At the DFT (PBEsol) level, Pt2Si (space group I4/mmm) shows an average DOS within approximately ±0.4 eV of the Fermi level of 0.269 states/eV per atom.

At the GAM level, a neutral O interstitial in HfTi3C2N2 (space group R-3m) (32-atom supercell, elemental reference states) (remark: doubtful: it includes the strain energy of another functional's geometry) shows a defect formation enthalpy ΔH_f of 2.4 eV.

At the DFT (PBEsol) level, a Rh2O3(II)-type Ga2O3(010) slab (7.5 Å thick) shows a γ_surf of 1.6 J/m².

According to MS0, B5P2AsSb2 (space group R3m) (remark: doubtful: it includes the strain energy of another functional's geometry) has an enthalpy of formation of 0.0 eV per atom.

According to mBEEF, In substituting for Pd (next to 2 Pd, 6 Ru and 4 Ta) in Ta2Ru3Pd3 (space group Pmmm) (1 in 12) (remark: doubtful: it includes the strain energy of another functional's geometry) has a substitution energy E_sub of 0.6 eV.

According to TM, a Zr2NbCN2(001) slab (space group I4/mmm) (13.7 Å thick) has a calculated VBM–CBM gap of 0.0 eV.

At the r2SCAN meta-GGA level, Pd6TeS5 (space group R32) shows a volume of 17 A^3/atom.

According to DFT-LDA, a HfTiMoCo(110) slab (space group F-43m) (4.4 Å thick) has an average DOS within approximately ±0.2 eV of the Fermi level of 1.193 states/eV per atom.

At the DFT (PBEsol) level, Zr5S4 (space group I4/m) shows a volume of 20 A^3/atom.

At the SCAN level, neutral Pb on the S site (site 1 of 3) in Pb4CdS5 (space group Immm) (30-atom supercell, elemental reference states) (remark: doubtful: it includes the strain energy of another functional's geometry) shows a defect formation enthalpy ΔH_f of 3.3 eV.

At the rVV10 level, a 2D form of Bi3InSb2Te9 (space group Cm) (1L) (remark: doubtful) shows an ionisation energy of 5.4 eV.

When bulk Sn (α (gray tin)) is measured, the band gap is 0.0 eV. According to MS0, a hexagonal close-packed Sn(0001) slab (5.3 Å thick) has a calculated VBM–CBM gap of 0.0 eV.

According to WC, GaBPAs (space group R3m) (ε_biaxial = -1.2%, strain plane (0001) in the ordered-cell basis) has a calculated maximum gap around the Fermi energy of 0.464 eV and a calculated E_gap (HOMO-LUMO) of 0.464 eV.

Experimentally, bulk Li2O (Fm-3m) has a band gap of 8.0 eV. At the rev-vdW-DF2 level, a Li2O(001) slab (space group Pnma) (11.7 Å thick) shows a calculated VBM–CBM gap of 2.6 eV.

According to HSE06 hybrid DFT, NaMg2AlS4 (space group I-42m) has an enthalpy of formation of -1.4 eV per atom.

When MnSb2O6 (P321) is measured, the band gap is 1.78 eV (nanostructure, photoacoustic spectroscopy). At the HSE06 hybrid DFT level, the (11-20) surface of MnSb2O6 (space group P-31m) (10.4 Å film) shows a calculated VBM–CBM gap of 1.7 eV.

According to DFT (PBEsol), a neutral Hf-on-Mg antisite in MgHf2O5 (space group Cmc21) (32-atom cell, from the pure elements) has a defect formation enthalpy ΔH_f of 2.0 eV.

At the BEEF-vdW level, neutral interstitial N in ScHf5N5 (space group P-1) (supercell of 33 atoms) shows an average DOS within approximately ±0.4 eV of the Fermi level of 0.301 states/eV per atom.

According to r²SCAN+rVV10, a Na dopant on a Pt site in sudovikovite (PtSe2) (1 out of 18) has a substitution energy E_sub of 0.9 eV.

According to r2SCAN meta-GGA, a HfZr2SiC4(11-20) slab (space group P3m1) (3.4 Å thick) has a calculated VBM–CBM gap of 1.2 eV.

According to r2SCAN meta-GGA, Cd3ZnSe3Te (space group Cm) has a hole effective mass m_h* harmonically averaged over directions of 0.276 m_e.

At the r2SCAN meta-GGA level, a neutral In interstitial in PdIn6 (space group P4/mmm) (28-atom cell, Pd-rich) shows a defect formation enthalpy ΔH_f of 0.9 eV.

At the r2SCAN meta-GGA level, LiMgCdScTe4 (space group C2) shows a calculated VBM–CBM gap of 2.2 eV.

At the HSE06 hybrid DFT level, a ScAl2Si2(11-20) slab (space group P-3m1) (10.3 Å thick) (remark: doubtful: it includes the strain energy of another functional's geometry) shows a γ_surf of 1.2 J/m².

According to r2SCAN meta-GGA, the (110) surface of ScTiO (space group P4/nmm) (4.4 Å film) has a mean nearest-neighbour distance of 2.093 Å, a slab thickness d between the centres of the outermost atoms of 2.432 Å and a min. internuclear distance of 2.063 Å.

According to PET-MAD-S 1.6 (machine-learned potential), FrCdI3 (space group C2/m) has a volume of 48 A^3/atom.

According to TASK, neutral La on the Pt site in CaLaPt2Ni6B2 (space group P6/mmm) (supercell of 36 atoms) has an average DOS within approximately ±0.4 eV of the Fermi level of 0.362 states/eV per atom.

At the DFT (PBEsol) level, the (110) surface of RuO2 (space group P42/mnm) (6.3 Å film) shows an average DOS within approximately ±0.2 eV of the Fermi level of 0.770 states/eV per atom.

According to r²SCAN+D3(BJ), the (100) surface of Ca2GeP2 (space group Cmc21) (3.8 Å film) has an ionisation energy of 2.9 eV.

At the DFT (PBEsol) level, SrMnNiGe2 (space group I-4m2) shows a total magnetic moment per atom of 0.6 Bohr magnetons per atom.

According to HSE06 hybrid DFT, a (100)-oriented film of Co3PtNi2 (around 11 Å in thickness, indices relative to the ordered structure's axes, outermost Ni exchanged for Fe) has an average DOS within approximately ±0.2 eV of the Fermi level of 0.264 states/eV per atom, an electron spin polarization in an energy window around E_F of -13.56 % and a maximum site-projected spin moment of 3.377 Bohr magnetons.

According to MACE-MPA-0 (machine-learned potential), SrCaAuAg (space group F-43m) (remark: without LO-TO splitting) has a highest Γ-point phonon frequency of 141 cm⁻¹.